Calculated properties

| formula | symmetry | system | measured | functional | remark | result |
|---|---|---|---|---|---|---|
| BaFHgKSSe | Pmmn, #59 | - | - | HSE06 hybrid DFT | - | calculated band-gap energy 1.75 eV |
| K₂Mo₆N₉ | P6̄2m, #189 | - | - | r2SCAN meta-GGA | - | total magnetic moment per atom 0.00 μB/atom |
| Rh2BiSb | P21/m | (001) surface | - | r2SCAN meta-GGA | on (001), with the saddle 0.04 eV below the gas | r²SCAN barrier height Eb for dissociative chemisorption of gaseous H₂ 0 eV |
| Ge₆Nb₂Ta | C222, #21 | - | - | r2SCAN meta-GGA | - | formation energy -0.28 eV/atom |
| BSe | R-3m | - | - | HSE06+D3 | - | calculated minimum direct energy gap 3.89 eV; theoretical density 4.84 g cm⁻³ |
| LaVO3 | Pnma | - | volume 12.11 Å³/atom (diffraction) | HSE06 hybrid DFT | - | average volume per atom 12.0 Å3/atom |
| Ta₂Te₂V | I4/mmm, #139 | - | - | r2SCAN+rVV10 | - | average volume per atom 21.4 Å3/atom |
| CrO₅Ti (010) | Cc, #9 | non-spin-polarized | - | r2SCAN meta-GGA | - | surface energy σ 0.60 J/m2 |
| Ta2Co9Ga | P-3m1 | - | - | r2SCAN meta-GGA | - | theoretical density 11.35 g cm⁻³; cohesive energy 5.13 eV/atom; density of states at the Fermi level 0.558 per eV per atom |
| N₃Re₄Sc | P6̄m2, #187 | - | - | r2SCAN meta-GGA | - | formation energy -0.47 eV/atom |
| AgCu₂Se₄Ta | Pma2, #28 | - | - | HSE06 hybrid DFT | - | calculated band-gap energy 2.38 eV |
| Cs₃O₄Sb | Pnma, #62 | - | - | r2SCAN meta-GGA | - | average volume per atom 25.6 Å3/atom |
| AlPtTa | P6₃/mmc, #194 | - | - | HSE06 hybrid DFT | - | calculated band-gap energy 0.00 eV |
| CdCs₃Cu₃Mg₂Te₆ | F222, #22 | - | - | HSEsol | - | calculated band-gap energy 2.53 eV |
| Al₃CuLa | P2₁/m, #11 | - | - | r2SCAN meta-GGA | - | average volume per atom 19.7 Å3/atom |
| In₂Mg₂S₄Se | P3̄m1, #164 | - | - | r2SCAN+rVV10 | - | theoretical density 3.92 g cm⁻³; formation energy with respect to competing phases 56 meV per atom; cohesive energy 3.77 eV/atom |
| As₂BeSi₃ | I4̄m2, #119 | - | - | r2SCAN meta-GGA | - | theoretical density 3.47 g cm⁻³; formation energy with respect to competing phases 15 meV per atom; cohesive energy 4.10 eV/atom |
| Si₄Y₃ (010) | Cmcm, #63 | - | - | r2SCAN+rVV10 | - | E_vac − EF 4.86 eV |
| As₂CsLiMn | I4̄m2, #119 | - | - | r2SCAN meta-GGA | - | formation energy -0.57 eV/atom |
| Ba₄Ca₄F₁₉H₅Sr₄ (102̄) | C2, #5 | - | - | r2SCAN meta-GGA | - | surface energy σ 0.58 J/m2 |
| monoclinic BaCO₃ (001) | - | - | - | r2SCAN+rVV10 | - | surface energy σ 0.40 J/m2 |
| beta-GaS | P63/mmc | - | - | the RPA on parting layers (on PBEsol's orbitals, with rev-vdW-DF2's spacing and relaxation) | - | RPA exfoliation energy 13.3 meV Å⁻² |
| BaO (331) | F4̄3m, #216 | - | - | r2SCAN meta-GGA | may be polar | surface energy σ 0.69 J/m2 |
| Hf₅NiSb₃ (213̄0) | P6₃/mcm, #193 | non-spin-polarized | - | r2SCAN meta-GGA | - | E_vac − EF 4.09 eV |
| AgTiF7 | P2/c | (010) surface | - | r2SCAN+rVV10 | - | IE (semilocal DFT) 9.30 eV; electron affinity (semilocal DFT) 8.14 eV |
| Ca2PtAuC8 | P-6m2 | - | - | r2SCAN meta-GGA | - | average volume per atom 14.0 Å3/atom |
| In₂SeTe₂ | R3̄m, #166 | - | - | r2SCAN meta-GGA | - | calculated band-gap energy 0.00 eV |
| BiO₁₆Sc₃Ti₅ | C2/m, #12 | - | - | r2SCAN meta-GGA | - | average volume per atom 12.8 Å3/atom |
| Bi₂O₇Ti₂ (100) | P4₁2₁2, #92 | - | - | r2SCAN meta-GGA | - | surface energy σ 0.69 J/m2 |
| Bi₅GdGe₅MnTe₁₅ (133̄) | Cm, #8 | - | - | r2SCAN+rVV10 | - | surface energy σ 0.42 J/m2 |
| bismutohauchecornite (Bi₂Ni₉S₈) | - | - | - | r2SCAN meta-GGA | - | bulk modulus K 117 GPa |
| FeNi₂ | I4/mmm, #139 | - | - | r2SCAN meta-GGA | - | calculated band-gap energy 0.00 eV |